According to DFT-PBEsol, the (100) surface of RuNiSi4 in C2/m (12.4 Å film) has an E_vac − EF of 5.03 eV.
According to DFT (LDA), the (11-20) Ge2SiC surface in P3m1 (thickness t = 5.3 Å) (remark: doubtful) has an E_vac − EF of 4.76 eV.
At the DFT-PBEsol level, the (110) CsCl-type MgRh surface in Pm-3m (thickness t = 13.1 Å) shows an E_vac − EF of 4.31 eV.
At the DFT-PBE level, the (001) surface of Ti2C in Fd-3m (6.5 Å film) shows an E_vac − EF of 3.80 eV.
According to optB86b-vdW, a two-dimensional (2D) nanosheet of TaWS4 in Cm (2-layer-thick film) has an E_vac − EF of 6.03 eV.
According to PBE+D3(BJ), a two-dimensional (2D) nanosheet of Hf2SSe2Te in Pm (1L nanosheet) has an E_vac − EF of 4.81 eV.
At the DFT-PBE level, the (110) CsCl-type TiRu surface (thickness t = 6.5 Å) shows an E_vac − EF of 4.57 eV.
According to DFT (LDA), the (100) TaP2 surface in C2/m (thickness t = 11.6 Å) has an E_vac − EF of 3.77 eV.
At the DFT-PBE level, the (110) ZrCrRu2 surface in P4/mmm (thickness t = 6.7 Å) shows an E_vac − EF of 4.26 eV.
At the DFT-PBE level, the (11-20) GaSe surface in P6_3/mmc (thickness t = 9.6 Å) shows an E_vac − EF of 5.02 eV. When GaSe (P-6m2) is measured, the work function is 5.2 eV (ultraviolet photoemission in ultrahigh vacuum).
At the DFT (r2SCAN) level, a (110) thin film of CaLaCd2 (around 11 angstroms thick, outermost calcium swapped out for yttrium) shows an E_vac − EF of 3.39 eV.
According to PBE+D3(BJ), a sheet of ZrTiAs2Br2 in P2/m (1 layer) has an E_vac − EF of 4.86 eV.